| Compound | Symmetry | Case | Functional | Remark | Result | expt. |
|---|---|---|---|---|---|---|
| CoAg | P-6m2, #187 | - | GGA-PBEsol | - | density of states within about 0.2 eV of the Fermi level 1.168 states/eV per atom; mean Fermi velocity 2.984 10⁵ m/s; spin polarisation near the Fermi level -73.92 %; largest spin moment on one atom 1.745 μB | - |
| FeB | Pnma, #62 | ε_[100] = -3%, uniaxial | MS2 | - | density of states within about 0.2 eV of the Fermi level 0.515 states/eV per atom; spin polarisation near the Fermi level -66.67 %; largest spin moment on one atom 1.164 μB | unstrained FeB (Pnma): ordered moment = 1.1 μB (for Fe, 4 K, magnetisation) |
| CrB-type WB | - | - | r²SCAN+rVV10 | - | density of states within about 0.2 eV of the Fermi level 0.368 states/eV per atom; mean Fermi velocity 7.067 10⁵ m/s | - |
| Bi3Se4 | R-3m, #166 | ε_[1-100] = -0.8%, uniaxial | DFT-LDA | - | density of states within about 0.2 eV of the Fermi level 0.409 states/eV per atom; uniaxial stress, positive in tension 0.073 GPa | - |
| NiAs-type MoN | P63/mmc, #194 | ε_[11-20] = +3%, uniaxial | WC | - | density of states within about 0.2 eV of the Fermi level 0.475 states/eV per atom; mean Fermi velocity 6.785 10⁵ m/s | - |
| Au3Ga | Pm-3m, #221 | - | GGA-PBEsol | - | density of states within about 0.2 eV of the Fermi level 0.372 states/eV per atom; mean Fermi velocity 9.055 10⁵ m/s; shear modulus (Hill average) 11.88 GPa; Young's modulus (Hill average) 34.72 GPa; elastic constant C11 159.8 GPa; elastic constant C12 141.5 GPa | - |
| Mo2N | R-3m, #166 | - | DFT-LDA | - | density of states within about 0.2 eV of the Fermi level 0.565 states/eV per atom; mean Fermi velocity 4.142 10⁵ m/s | - |
| zinc-blende GaBi | - | - | DFT-LDA | - | density of states within about 0.2 eV of the Fermi level 0.080 states/eV per atom; shear modulus (Hill average) 24.63 GPa; Young's modulus (Hill average) 62.74 GPa; elastic constant C11 68.90 GPa; elastic constant C12 34.89 GPa; elastic constant C44 31.57 GPa | - |
| rutile MoO2 | P42/mnm, #136 | uniaxially strained by -3% along [110], zero transverse strain | GGA-PBE | - | density of states within about 0.2 eV of the Fermi level 0.314 states/eV per atom; spin polarisation near the Fermi level 55.37 %; largest spin moment on one atom 1.102 μB; energy relative to the unstrained cell 16.07 meV/atom; uniaxial stress, positive in tension -14.87 GPa | - |
| TaVMoSi6 | P2, #3 | (001)-plane biaxial strain: +2.4%, cell clamped out of plane | AM05 | - | density of states within about 0.2 eV of the Fermi level 0.451 states/eV per atom | - |
| TiMoCN | P3m1, #156 | - | DFT-LDA | - | density of states within about 0.2 eV of the Fermi level 0.491 states/eV per atom; mean Fermi velocity 3.160 10⁵ m/s | - |
| ordered Ge0.75Sn0.25 | P21/m, #11 | - | DFT-LDA | - | density of states within about 0.2 eV of the Fermi level 0.099 states/eV per atom | - |
| Hf3TiSe4Te4 | - | 2D slab, lattice fixed to that of Hf3ZrSe4Te4 | GGA-PBE | doubtful | density of states within about 0.2 eV of the Fermi level 0.207 states/eV per atom | - |
| Ga3AlN3Sb | P3m1 | - | DFT-LDA | - | density of states within about 0.2 eV of the Fermi level 0.153 states/eV per atom | - |
| In2AlN2As | Imm2, #44 | lattice fixed to that of In2GaN2As | GGA-PBEsol | - | density of states within about 0.2 eV of the Fermi level 0.041 states/eV per atom | - |
| IrNi3 | R-3m | - | DFT-LDA | - | density of states within about 0.2 eV of the Fermi level 1.915 states/eV per atom; mean Fermi velocity 2.216 10⁵ m/s; spin polarisation near the Fermi level -38.31 %; largest spin moment on one atom 0.610 μB | - |
| Co3Ni3Cd2N2 | Pmmm | - | GGA-PBE | - | density of states within about 0.2 eV of the Fermi level 0.831 states/eV per atom; spin polarisation near the Fermi level -46.97 %; largest spin moment on one atom 1.039 μB | - |
| Ag2Se | Cmce, #64 | - | rev-vdW-DF2 | - | density of states within about 0.2 eV of the Fermi level 0.072 states/eV per atom | - |
| Pb4C3Ge | P-4m2, #115 | - | GGA-PBEsol | doubtful | density of states within about 0.2 eV of the Fermi level 0.170 states/eV per atom | - |
| In4PAsSb2 | R3m | -1% biaxial strain in the (0001) plane | PBE+D3(BJ) | doubtful | density of states within about 0.2 eV of the Fermi level 0.051 states/eV per atom | - |
| CdGa2Sb2 | Cmmm, #65 | - | r²SCAN+rVV10 | - | density of states within about 0.2 eV of the Fermi level 0.448 states/eV per atom | - |
| Sr2SbNbO6 | P4/mmm, #123 | - | r²SCAN+rVV10 | - | density of states within about 0.2 eV of the Fermi level 0.156 states/eV per atom | - |
| CrCoAs | P4/nmm, #129 | (001)-plane biaxial strain: +4.5%, cell clamped out of plane | DFT-LDA | - | density of states within about 0.2 eV of the Fermi level 1.188 states/eV per atom; spin polarisation near the Fermi level 63.72 %; largest spin moment on one atom 2.057 μB; energy relative to the unstrained cell 60.89 meV/atom; mean in-plane stress, positive in tension 15.86 GPa | - |
| CSi9 | Cm, #8 | ε_[001] = -2.4%, uniaxial | GGA-PBE | - | density of states within about 0.2 eV of the Fermi level 0.043 states/eV per atom; energy relative to the unstrained cell 6.775 meV/atom; uniaxial stress, positive in tension -4.975 GPa | - |
| Sr2ZrRuO6 | I4/m | +0.8% uniaxial strain along [001] | GGA-PBE | - | density of states within about 0.2 eV of the Fermi level 0.258 states/eV per atom; spin polarisation near the Fermi level -97.49 %; largest spin moment on one atom 1.334 μB | - |
| MoNi2Sn | Fm-3m, #225 | +1.5% (001) biaxial strain | GGA-PBEsol | - | density of states within about 0.2 eV of the Fermi level 1.095 states/eV per atom; mean Fermi velocity 2.310 10⁵ m/s; spin polarisation near the Fermi level 31.65 %; largest spin moment on one atom 0.724 μB; energy relative to the unstrained cell -0.977 meV/atom; mean in-plane stress, positive in tension -0.515 GPa | - |
| SnCuO2 | - | 2D slab, uniaxial strain of +0.8% parallel to the shortest primitive vector | GGA-PBEsol | doubtful | density of states within about 0.2 eV of the Fermi level 0.264 states/eV per atom | - |
| Sn2TaSe3Te3 | P3m1, #156 | - | optB88-vdW | - | density of states within about 0.2 eV of the Fermi level 0.610 states/eV per atom | - |
| PbSi2C2Sn | P3m1, #156 | - | GGA-PBEsol | - | density of states within about 0.2 eV of the Fermi level 0.316 states/eV per atom | - |
| ZrSnSe4 | Cmmm, #65 | at 6 gigapascals | LAK | - | density of states within about 0.2 eV of the Fermi level 0.091 states/eV per atom | - |
| TaMoN2 | P-3m1, #164 | (10-10)-plane biaxial strain: +1.6%, cell clamped out of plane | GGA-PBE | - | density of states within about 0.2 eV of the Fermi level 0.425 states/eV per atom; mean Fermi velocity 5.794 10⁵ m/s; energy relative to the unstrained cell 13.54 meV/atom; mean in-plane stress, positive in tension 12.29 GPa | - |
| WMoAgAl5 | P4/mmm, #123 | +3.6% (100) biaxial strain | revPBE | - | density of states within about 0.2 eV of the Fermi level 0.238 states/eV per atom | - |